Calculated properties

Zn2Cd3Te5 (Cm, monoclinic) / WC / average volume per atom: 32.0 Å³ per atom
Mg8Ag6AlGa (I4/mmm) / r²SCAN+rVV10 / average volume per atom: 18.0 Å³ per atom
Ga3NiAg2La3 (P-62m, hexagonal) / GGA-PBEsol / average volume per atom: 21.5 Å³ per atom
MgCd3AsSe2I (P1) / r²SCAN / average volume per atom: 30.5 Å³ per atom
Sn3Cd4GeAs8 (C2, monoclinic) / MS-PBEl / average volume per atom: 28.0 Å³ per atom
Sn10CaSr5 (Amm2, orthorhombic) / GGA-PBEsol / average volume per atom: 29.7 Å³ per atom
FeMn3B4 (Pc, monoclinic) / GGA-PBEsol / average volume per atom: 8.0 Å³ per atom
In4AlGaP4Sb2 (Cm) / PET-OMAD-S (machine-learned potential) / average volume per atom: 26.2 Å³ per atom
LiIn2BiSe2 (I-4m2) / PET-OMAD-S (machine-learned potential) / average volume per atom: 29.5 Å³ per atom
VTi2Si2Ge (Cmmm, orthorhombic) / r²SCAN+rVV10 / average volume per atom: 14.2 Å³ per atom
Al7Ni2Co3Pt2 (P2/m, monoclinic) / SevenNet-l3i5 (machine-learned potential) / average volume per atom: 12.7 Å³ per atom
NbSiSb (P4/nmm) / PET-OMat-S (machine-learned potential) / average volume per atom: 18.6 Å³ per atom
CuCs2BrCl6 (I4/mmm, tetragonal) / GGA-PBEsol / average volume per atom: 29.1 Å³ per atom
La3Ni2Au2 (P-1) / r²SCAN / average volume per atom: 24.0 Å³ per atom
Sc6MnAs2 (P-62m) / PET-OMat-S (machine-learned potential) / average volume per atom: 20.1 Å³ per atom
AgSbH5F (I4mm, tetragonal) / r²SCAN / average volume per atom: 13.6 Å³ per atom
RhRu5Ta6 (C2/m, monoclinic) / PET-OMAD-S (machine-learned potential) / average volume per atom: 15.5 Å³ per atom
Zr3In (P63/mmc) / MACE-MPA-0 (machine-learned potential) / average volume per atom: 22.5 Å³ per atom; vs expt.: Zr3In (Pm-3m): volume 22.18 Å³/atom (diffraction)
Cu2NiCo (R3m, rhombohedral) / r²SCAN / average volume per atom: 11.1 Å³ per atom
CoHf3 (Cmcm, orthorhombic) / HSE12s / average volume per atom: 19.6 Å³ per atom
Pd6ScSb (P4/mmm, tetragonal) / MACE-MPA-0 (machine-learned potential) / average volume per atom: 16.4 Å³ per atom
Ni2Cu2ScLa (P-3m1, trigonal) / GGA-PBEsol / average volume per atom: 16.9 Å³ per atom
K3H2F (P-3m1, trigonal) / r²SCAN / average volume per atom: 21.0 Å³ per atom
BiAcKCsTe4 (P2/m, monoclinic) / HSE06 / average volume per atom: 42.4 Å³ per atom
Al4Ga4In4P11N (Fmm2, orthorhombic) / GGA-PBEsol / average volume per atom: 20.8 Å³ per atom
ScKTeS (C2/m, monoclinic) / GGA-PBEsol / average volume per atom: 27.4 Å³ per atom
Al3Ga3InN7 (Cm, monoclinic) / r²SCAN / average volume per atom: 11.5 Å³ per atom
TiTaMo3 (Fmm2) / GGA-PBEsol / average volume per atom: 15.8 Å³ per atom
YZrCoNiAl (Pmm2) / MACE-MPA-0 (machine-learned potential) / average volume per atom: 17.4 Å³ per atom
WRe4Ta2 (C2/m, monoclinic) / GGA-PBEsol / average volume per atom: 15.5 Å³ per atom
Ag3LiK4Se4 (I-42m, tetragonal) / vdW-DF / average volume per atom: 27.6 Å³ per atom
β-MoZnO4 / PET-OMAD-S (machine-learned potential) / average volume per atom: 10.8 Å³ per atom; vs expt.: MoZnO4 (P-1): volume 14.27 Å³/atom (diffraction)